First-principles data

formula & case & theory & theoretical widest band gap in the vicinity of the Fermi level [eV] & theoretical HOMO-LUMO energy gap ΔE_HL [eV] & lab value \\
\hline
tetragonal TiSrO₃ & Gd on the Ti site (Gd_Ti), substituted fraction x = 1/8 & PBEsol & 1.759 & 0.000 & undoped TiSrO3 (perovskite, I4/mcm): band gap 3.22 eV (single crystal, 8 K, photoluminescence) \\